Computed values

| Crystal | Symmetry | System | Theory | Remark | Result | observed |
|---|---|---|---|---|---|---|
| Nb2O12Si3Zr | P1 | - | DFT (PBEsol) | - | formation energy -2.8 eV per atom | - |
| CGePb2 | R3m | - | PET-OMAD-S (machine-learned potential) | - | elastic constant C44 20.06 GPa | - |
| H6Na3O7P | R3 | - | MACE-MPA-0 (machine-learned potential) | - | shear modulus (Hill average) 18.84 GPa; Young's modulus (Hill average) 49.33 GPa; elastic constant C11 68.12 GPa; elastic constant C12 27.61 GPa; elastic constant C13 26.63 GPa; elastic constant C33 92.63 GPa | - |
| V2STe2 | P3m1 | -1.2% biaxial strain in the (0001) plane | DFT (PBE) | - | strain normal to the (0001) plane 0.283 % | - |
| Pb3Sn2TiO9 | Pm | +1.6% biaxial strain in the (001) plane, other dimensions held | HSE03 | - | calculated smallest direct gap 2.742 eV | - |
| YH2Cl | P6/mmm | - | DFT (PBE) | doubtful | hole mass (harmonic mean over directions) 0.105 m_e | - |
| CGe3 | Cm | - | PET-OMAD-S (machine-learned potential) | - | volume 17 Å³ per atom | - |
| CuZr3 | Pm-3m | -1.5% uniaxial strain along [111], other dimensions held | DFT (PBE) | - | density of states within about 0.2 eV of the Fermi level 1.238 states/eV per atom; mean Fermi velocity 2.906 10⁵ m/s | - |
| Ba2FeNbO6 | P4/mmm | spins ferromagnetic | DFT-LDA | - | magnetic moment 0.4 μB per atom | - |
| N6WZr5 | C2/m | - | DFT (PBEsol) | - | mean distance from the W site to its 6 nearest neighbours 2.248 Å | - |
| CsF6NaSn | P3m1 | - | DFT (PBEsol) | doubtful | hole mass (harmonic mean over directions) 5.649 m_e | - |
| Al6BGaP8 | P-42m | - | PET-OMAD-S (machine-learned potential) | - | formation energy -0.5 eV per atom | - |
| MnCoPtNi | Pmmm | -2.25% biaxial strain in the (100) plane | DFT (PBE) | - | magnetic moment 1.1 μB per atom | - |
| ordered Si0.5Ge0.5 | Imm2 | +1.6% uniaxial strain along [100] | PW91 | - | hole mass (harmonic mean over directions) 0.148 m_e | - |
| Cd4PtRh | I4/mmm | - | DFT (PBEsol) | - | calculated band gap 0.0 eV | - |
| greenockite (CdS) | - | -2.4% uniaxial strain along [11-20] | DFT (PBEsol) | - | volume 25 Å³ per atom | unstrained CdS (P63mc): volume = 25.12 Å³/atom (diffraction) |
| La2NbO8Ta | P2 | +1% uniaxial strain along [001] | DFT (PBEsol) | - | electron effective mass 2.32 electron masses | - |
| chalcopyrite AlCuS2 | I-42d | +2% uniaxial strain along [100] | DFT (PBE) | - | calculated band gap 1.6 eV | unstrained AlCuS2 (I-42d): band gap = 3.5 eV (optical absorption and thermoreflectance) |
| ClCuMgP | R3m | - | PBE+D3(BJ) | - | volume 19 Å³ per atom | - |
| NOZr2 | R-3m | - | revTPSS | - | density of states within about 0.2 eV of the Fermi level 0.390 states/eV per atom; mean Fermi velocity 7.284 10⁵ m/s | - |
| AlGaIn2O4 | P-3m1 | - | PBE+D3(BJ) | - | formation energy -1.8 eV per atom | - |
| h-BN | - | -1.6% uniaxial strain along [1-100] | rev-vdW-DF2 | - | energy relative to the unstrained cell 6.232 meV/atom; uniaxial stress, positive in tension -13.77 GPa | - |
| MgO3Zn2 | C2/m | - | DFT (PBEsol) | - | lattice constant a 15.62 Å; lattice constant b 3.011 Å; lattice constant c 5.208 Å; density 5.840 g/cm³; mean distance to the nearest neighbour 2.117 Å; β of the conventional cell 109.4 ° | - |
| BaCOSi | P3m1 | on the lattice of EuSiCO | DFT-LDA | - | mean distance to the nearest neighbour 1.986 Å; mean distance from the Ba site to its 4 nearest neighbours 2.410 Å | - |